Computed values

Within MACE-MPA-0 (machine-learned potential), Nb2LiRbS6 (R32) (remark: without LO-TO splitting) is found to have a top zone-centre optical mode of 390 1/cm.

Ga4P3Sb (R3m) (on the lattice of In4P3Sb) was studied in PET-OMAD-S (machine-learned potential) (remark: without LO-TO splitting), where its top zone-centre optical mode equals 281 1/cm.

Al2PAs (P-4m2) was studied in GFN1-xTB (tight binding) (remark: without LO-TO splitting), where its top zone-centre optical mode equals 389 1/cm.

Within optB88-vdW, Mo2Nb (I4/mmm) (remark: without LO-TO splitting) is found to have a top zone-centre optical mode of 254 1/cm.

Within PET-OMAD-S+D3(BJ) (machine-learned potential), ScInN2 (R-3m) (+1% biaxial strain in the (10-10) plane) (remark: without LO-TO splitting) is found to have a top zone-centre optical mode of 579 1/cm.

Within GGA-PBE, ScGaAl2N4 (Pm) (remark: without LO-TO splitting) is found to have a top zone-centre optical mode of 697 1/cm.

zincblende GaP (F-43m) was studied in LDA (remark: without LO-TO splitting), where its top zone-centre optical mode equals 368 1/cm. Experimentally, it has a highest zone-centre phonon of 365 cm⁻¹ (zincblende, quoted experimental phonon frequency).

Within GGA-PBE, 2H-GaAs (remark: without LO-TO splitting) is found to have a top zone-centre optical mode of 254 1/cm. Experimentally, GaAs (P63mc) has a highest zone-centre phonon of 267 cm⁻¹ (nanostructure, Raman scattering at room temperature).

Within PET-OMat-S (machine-learned potential), Al2InSbAs2 (Imm2) (remark: without LO-TO splitting) is found to have a top zone-centre optical mode of 341 1/cm.

Within GGA-PBEsol, NbLaBa2O6 (C2/m) (-3.6% biaxial strain in the (001) plane, other dimensions held) (remark: without LO-TO splitting) is found to have a top zone-centre optical mode of 809 1/cm.

rock-salt AgF (Fm-3m) was studied in PBE+rVV10L (remark: without LO-TO splitting), where its top zone-centre optical mode equals 183 1/cm. As measured, it has a zone-centre TO phonon of 176 cm⁻¹ (low temperature).

Within rigid-ion Morse (force field), MgSiO3 (C2/m) (remark: without LO-TO splitting) is found to have a top zone-centre optical mode of 983 1/cm. Experimentally, MgSiO3 (R-3) has a highest zone-centre phonon of 802 cm⁻¹ (powder, 293 K, Raman spectroscopy).

Within PET-OMat-S (machine-learned potential), SnPbSSe (Pmm2) (-0.75% biaxial strain in the (001) plane) (remark: without LO-TO splitting) is found to have a top zone-centre optical mode of 161 1/cm.

Within PET-OMAD-S (machine-learned potential), AlInSe3 (R-3) (remark: without LO-TO splitting) is found to have a top zone-centre optical mode of 305 1/cm.

Cd2Zn2Se3Te (Pmm2) was studied in SevenNet-l3i5 (machine-learned potential) (remark: without LO-TO splitting), where its top zone-centre optical mode equals 193 1/cm.

Within MACE-MPA-0 (machine-learned potential), NbVTl6O8 (Amm2) (remark: doubtful: it relaxed to a cell whose proportions differ from the given one's by over 8%; without LO-TO splitting) is found to have a top zone-centre optical mode of 797 1/cm.

Within PBE+D3(BJ), 1T-HfSe2 (P-3m1) (remark: without LO-TO splitting) is found to have a top zone-centre optical mode of 219 1/cm.

Within PET-MAD-S 1.6 (machine-learned potential), Al2GaNAs2 (P3m1) (remark: without LO-TO splitting) is found to have a top zone-centre optical mode of 588 1/cm.

Within GGA-PBE, TiSnBa2O6 (Fm-3m) (remark: without LO-TO splitting) is found to have a top zone-centre optical mode of 716 1/cm.

Within GGA-PBE, hexagonal La2O3 (P-3m1) (+1% biaxial strain in the (0001) plane, other dimensions held) (remark: without LO-TO splitting) is found to have a top zone-centre optical mode of 420 1/cm. In experiments on unstrained La2O3 (P-3m1), the highest zone-centre phonon is 408 cm⁻¹ (single crystal, Raman spectroscopy).

Within LDA+SOC, NaCl-type SnS (remark: without LO-TO splitting) is found to have a top zone-centre optical mode of 70 1/cm.

TiSiO4 (F-43m) was studied in PBEsol+U (remark: without LO-TO splitting), where its top zone-centre optical mode equals 1068 1/cm.

MoTiW2O8 (Cm) was studied in MACE-MPA-0 (machine-learned potential) (remark: doubtful: it relaxed to a cell whose proportions differ from the given one's by over 8%; without LO-TO splitting), where its top zone-centre optical mode equals 621 1/cm.

Sc2YN3 (P-3m1) was studied in SevenNet-l3i5 (machine-learned potential) (remark: without LO-TO splitting), where its top zone-centre optical mode equals 614 1/cm.